Simulation summary

[MACE-MPA-0 (machine-learned potential)] Y4MgZnS8 (space group F-43m), +1.5% uniaxial strain along [111]: volume = 24.6 Å³/atom
[PET-MAD-S 1.6 (machine-learned potential)] AgGaSeS (space group I212121, orthorhombic), (001) plane strained biaxially by -3%: volume = 22.7 Å³/atom
[r2SCAN+D3(BJ)] Cd2AsCl (space group P3m1), at 1.5 GPa: volume = 27.3 Å³/atom
[PET-OMAD-S (machine-learned potential)] K2NaGaP2 (space group Ibam, orthorhombic): volume = 25.0 Å³/atom; vs experiment: volume = 25.56 Å³/atom (diffraction)
[DFT-PBE] LaFeAl2O6 (space group P4/mmm): volume = 10.4 Å³/atom
[MACE-MPA-0 (machine-learned potential)] ordered NiSi0.25Ge0.75 (space group Pm, monoclinic), (100) plane strained biaxially by -1.6%: volume = 13.1 Å³/atom
[PET-OMat-S (machine-learned potential)] half-Heusler ScNiSb (space group F-43m, cubic): volume = 18.9 Å³/atom
[DFT-PBE] Li2CuBi (space group Fm-3m, cubic): volume = 17.4 Å³/atom